DFT results

In₂CS (R3m) was studied in GGA-PBEsol, where its a-axis lattice constant equals 3.795 angstrom, its c equals 19.82 angstrom, its ρ_calc equals 5.515 g/cm³, its average nearest-neighbour interatomic distance equals 2.269 angstrom and its minimum interatomic distance equals 2.151 angstrom.

Measurements on CdCl2 (R-3m) find a = 3.85, c = 17.46 Å (CdCl2 type) and a density of 4.08 g/cm³. Within PBE+D3(BJ), CdCl₂ (R3̄m) is found to have an a-axis lattice constant of 3.858 angstrom, a c of 17.47 angstrom, a ρ_calc of 4.057 g/cm³, an average nearest-neighbour interatomic distance of 2.655 angstrom and an average layer-to-layer distance of 5.822 angstrom.

Within r²SCAN, a substitutional S impurity at the N site (site 2 of 2) in Zr₄CN₃ (C2/m) (x_S = 8.33%) is found to have an a-axis lattice constant of 12.47 angstrom, a b-axis lattice constant of 3.241 angstrom, a c of 5.609 angstrom, an average nearest-neighbor distance at the 6-coordinate dopant site of 2.474 angstrom and a volumetric strain based on volume per atom of 2.878 %.

Experiment gives AgTlTe (Pnma) a = 8.754, b = 4.854, c = 7.75 Å (diffraction, on the paper's own axes). Within r²SCAN, AgTlTe (Pnma) is found to have an a-axis lattice constant of 8.782 angstrom, a b-axis lattice constant of 4.912 angstrom, a c of 7.930 angstrom, a ρ_calc of 8.540 g/cm³, an average nearest-neighbour interatomic distance of 2.999 angstrom and a minimum interatomic distance of 2.815 angstrom.

A substitutional B impurity at the Si site in SiO₂ (Fddd) (sublattice concentration 1/12) was studied in GGA-PBEsol, where its a-axis lattice constant equals 4.686 angstrom, its b-axis lattice constant equals 9.374 angstrom, its c equals 14.67 angstrom, its average nearest-neighbor distance at the 4-coordinate dopant site equals 1.457 angstrom and its volumetric strain based on volume per atom equals -2.974 %.

Within GGA-PBEsol, Pb₃SeTe₂ (Immm) is found to have an a-axis lattice constant of 4.471 angstrom, a b-axis lattice constant of 6.346 angstrom, a c of 13.43 angstrom, a ρ_calc of 8.333 g/cm³, an average nearest-neighbour interatomic distance of 3.120 angstrom and a minimum interatomic distance of 3.062 angstrom.

As substituting for Si in 3R-CaSi2 (R-3m) (1 in 32) was studied in r²SCAN, where its a-axis lattice constant equals 3.834 angstrom, its c equals 15.85 angstrom, its average nearest-neighbor distance at the 3-coordinate dopant site equals 2.477 angstrom and its volumetric strain based on volume per atom equals -0.045 %.

Within GGA-PBE, P substituting for Si (site 4 of 4) in SiGe (Pm) (1 in 16) is found to have an a-axis lattice constant of 6.828 angstrom, a b-axis lattice constant of 4.001 angstrom, a c of 6.836 angstrom, an average nearest-neighbor distance at the 4-coordinate dopant site of 2.413 angstrom and a volumetric strain based on volume per atom of -0.213 %.

Within GGA-PBEsol, a substitutional B impurity at the N site in WMoN (I4₁md) (x_B = 25%) is found to have an a-axis lattice constant of 4.263 angstrom, a c of 7.955 angstrom, an average nearest-neighbor distance at the 6-coordinate dopant site of 2.130 angstrom and a volumetric strain based on volume per atom of 1.631 %.

As measured, K2PtCl6 (Fm-3m) has a = 9.752 Å (295 K, diffraction) and a density of 3.5 g/cm³ (cubic, 298 K). antifluorite K₂PtCl₆ (Fm3̄m) was studied in GGA-PBEsol, where its a-axis lattice constant equals 9.711 angstrom, its ρ_calc equals 3.524 g/cm³, its average nearest-neighbour interatomic distance equals 2.564 angstrom and its mean bond length at the K site for 12-fold coordination equals 3.435 angstrom.

Within GGA-PBE, a (101̄0) surface slab of PtSb (thickness ≈ 11 Å) is found to have an a-axis lattice constant of 4.227 angstrom, a b-axis lattice constant of 5.537 angstrom, an average nearest-neighbour interatomic distance of 2.747 angstrom and a vertical distance between the top and bottom atoms of 9.387 angstrom.

Within GGA-PBE, a substitutional C impurity at the N site (next to 3 Mo and 3 W) in TaW₂Mo₂N₅ (P3m1) (sublattice concentration 1/20) is found to have an a-axis lattice constant of 2.897 angstrom, a c of 14.33 angstrom, an average nearest-neighbor distance at the 6-coordinate dopant site of 2.183 angstrom and a volumetric strain based on volume per atom of 0.037 %.

Within r²SCAN, ordered Sn₀.₄Ge₀.₂Si₀.₄ (Imm2) is found to have an a-axis lattice constant of 4.152 angstrom, a b-axis lattice constant of 4.206 angstrom and a c of 29.91 angstrom.

A substitutional B impurity at the C site in CuC₂N₂S₂ (P1̄) (x_B = 25%) was studied in PBE+D3(BJ), where its a-axis lattice constant equals 3.814 angstrom, its b-axis lattice constant equals 5.649 angstrom and its average distance from the impurity site to its closest neighbour equals 1.286 angstrom.

Rb₄SeS₄ (P4̄3m) was studied in GGA-PBE, where its a-axis lattice constant equals 6.824 angstrom, its ρ_calc equals 2.869 g/cm³, its average nearest-neighbour interatomic distance equals 2.835 angstrom and its mean bond length at the Rb site for 7-fold coordination equals 3.469 angstrom.

Within r²SCAN, a substitutional Al impurity at the Mg site (next to 6 Se) in Mg₃SSe₂ (P3̄m1) (x_Al = 16.7%) is found to have an a-axis lattice constant of 3.790 angstrom, a c of 9.350 angstrom, an average nearest-neighbor distance at the 6-coordinate dopant site of 2.683 angstrom and a volumetric strain based on volume per atom of -0.117 %.

In the lab, Fe2O3 (R-3c) shows a = 5.033, c = 13.749 Å (rhombohedral) and a density of 5.2 g/cm³ (hematite, 298 K). Within GGA-PBE, Fe₂O₃ (R3̄c) is found to have an a-axis lattice constant of 4.774 angstrom, a c of 13.34 angstrom, a ρ_calc of 6.044 g/cm³, an average nearest-neighbour interatomic distance of 1.895 angstrom and a minimum interatomic distance of 1.895 angstrom.

Within r²SCAN, GaAl2Sb3 (Imm2) is found to have an a-axis lattice constant of 4.365 angstrom, a b-axis lattice constant of 13.09 angstrom, a c of 6.162 angstrom, a ρ_calc of 4.614 g/cm³, an average nearest-neighbour interatomic distance of 2.665 angstrom and a minimum interatomic distance of 2.660 angstrom.

Experimentally, SrCuO2 (Cmcm) has a = 3.577, b = 16.342, c = 3.918 Å (orthorhombic zigzag-chain, single crystal, Cmcm setting, on the paper's own axes) and a density of 5.32 g/cm³ (single crystal, X-ray density). SrCuO₂ (Cmcm) was studied in GGA-PBEsol, where its a-axis lattice constant equals 3.581 angstrom, its b-axis lattice constant equals 16.09 angstrom, its c equals 3.915 angstrom, its ρ_calc equals 5.395 g/cm³, its average nearest-neighbour interatomic distance equals 2.030 angstrom and its minimum interatomic distance equals 1.886 angstrom.

Within rev-vdW-DF2, a substitutional Cr impurity at the W site in WMoS₂Te₂ (P6̄m2) (sublattice concentration 1/4) is found to have an a-axis lattice constant of 3.327 angstrom, a c of 13.22 angstrom, an average nearest-neighbor distance at the 6-coordinate dopant site of 2.387 angstrom and a volumetric strain based on volume per atom of -1.100 %.

Cd at a substitutional site in fcc Ag (sublattice concentration 1/27) was studied in GGA-PBE, where its a-axis lattice constant equals 4.157 angstrom, its average nearest-neighbor distance at the 12-coordinate dopant site equals 2.950 angstrom and its volumetric strain based on volume per atom equals 0.503 %.

Within r²SCAN, CuRh₂Se₄ (I4₁/amd) is found to have an a-axis lattice constant of 7.282 angstrom and a c of 10.31 angstrom.

Na substituting for Ba in Ba2GaTaO6 (Fm-3m) (1 in 8) was studied in r²SCAN, where its a-axis lattice constant equals 8.045 angstrom, its average nearest-neighbor distance at the 12-coordinate dopant site equals 2.845 angstrom and its volumetric strain based on volume per atom equals -0.956 %.

Within GGA-PBE, As substituting for Se (site 6 of 6) in PbHg2Zn3Se6 (Cm) (8.33% As) is found to have an a-axis lattice constant of 15.16 angstrom, a b-axis lattice constant of 4.154 angstrom, a c of 11.40 angstrom, an average nearest-neighbor distance at the 4-coordinate dopant site of 2.481 angstrom and a volumetric strain based on volume per atom of -0.240 %.

Within r²SCAN, a substitutional N impurity at the O site (next to 3 Mg and 2 Zn) in ordered Mg₀.₅Zn₀.₅O (P6̄m2) (x_N = 25%) is found to have an a-axis lattice constant of 3.537 angstrom, a c of 4.182 angstrom, an average nearest-neighbor distance at the 5-coordinate dopant site of 2.046 angstrom and a volumetric strain based on volume per atom of 1.534 %.

RuNiAgAl₂ (I4mm) was studied in GGA-PBEsol, where its a-axis lattice constant equals 2.976 angstrom and its c equals 15.16 angstrom.

A substitutional Sr impurity at the Ba site in Ba₃W₂O₉ (R3̄c) (sublattice concentration 1/6) was studied in DFT-LDA, where its a-axis lattice constant equals 9.968 angstrom, its c equals 13.64 angstrom, its average nearest-neighbor distance at the 12-coordinate dopant site equals 2.839 angstrom and its volumetric strain based on volume per atom equals -1.582 %.

ordered InSe₀.₇₅S₀.₂₅ (P3m1) was studied in PBE+D3(BJ), where its a-axis lattice constant equals 3.999 angstrom and its c equals 16.48 angstrom.

Within GGA-PBEsol, a substitutional Pb impurity at the In site in InGa₂AlO₆ (R3) (sublattice concentration 1/4) is found to have an a-axis lattice constant of 5.096 angstrom, a c of 13.62 angstrom, an average nearest-neighbor distance at the 6-coordinate dopant site of 2.318 angstrom and a volumetric strain based on volume per atom of 1.275 %.

SrHfTe6 (Amm2) was studied in PBE+D3(BJ), where its a-axis lattice constant equals 4.288 angstrom, its b-axis lattice constant equals 4.295 angstrom, its c equals 25.25 angstrom, its ρ_calc equals 7.368 g/cm³, its average nearest-neighbour interatomic distance equals 3.057 angstrom and its average layer-to-layer distance equals 12.62 angstrom.

Sb substituting for Ge in GeSi5 (P-1) (1 in 4) was studied in GGA-PBEsol, where its a-axis lattice constant equals 3.896 angstrom, its b-axis lattice constant equals 6.752 angstrom, its c equals 10.25 angstrom, its average nearest-neighbor distance at the 4-coordinate dopant site equals 2.575 angstrom and its volumetric strain based on volume per atom equals 1.364 %.

ordered WS₁.₇₅Se₀.₂₅ (Pm) was studied in PBE+D3(BJ), where its a-axis lattice constant equals 5.487 angstrom, its b-axis lattice constant equals 3.169 angstrom and its c equals 12.24 angstrom.